Calculated properties

alpha-aluminium oxide (R-3c) | BLYP | bulk modulus B_0: 223 GPa; vs experimental value: bulk modulus 257 GPa (corundum)
cubic Laves phase lanthanum dialuminide (Fd-3m) | AM05 | bulk modulus B_0: 73 GPa; vs experimental value: bulk modulus 69 GPa
FeSiO3 (iron(II) metasilicate) (Pbca) | PBE+U | bulk modulus B_0: 67 GPa; vs experimental value: bulk modulus 101 GPa (ferrosilite (orthorhombic pyroxene), single crystal, 298 K, adiabatic)
C15 ZrFe2 (Fd-3m) | rev-vdW-DF2 | bulk modulus B_0: 163 GPa; vs experimental value: bulk modulus 129 GPa (polycrystal, sound velocities)
rock-salt BaSe (Fm-3m) | optB86b-vdW | bulk modulus B_0: 40 GPa; vs experimental value: bulk modulus 41.5 GPa
Ca3Fe2Si3O12 (Ia-3d) | PBE+D3 | bulk modulus B_0: 142 GPa; vs experimental value: bulk modulus 159 GPa (garnet, 300 K, natural sample, K' fixed at 4, high-pressure compression)
natalyite (NaVSi2O6) | optB88-vdW | bulk modulus B_0: 115 GPa; vs experimental value: bulk modulus 114.7 GPa (single crystal, single-crystal XRD in diamond-anvil cell to 11 GPa)
Lu (lutecium) (P63/mmc) | HSE | bulk modulus B_0: 48 GPa; vs experimental value: bulk modulus 47.6 GPa (hcp)
orthorhombic cobalt monophosphide | revPBE+D3 | bulk modulus B_0: 228 GPa
rutile ferrous fluoride | r2SCAN+rVV10 | bulk modulus B_0: 115 GPa; vs experimental value: bulk modulus 101 GPa (rutile, ultrasonic)
MgIn2S4 (Imma) | revPBE+D3 | bulk modulus B_0: 73 GPa
beta-lithium gallium oxide | LDA | bulk modulus B_0: 100 GPa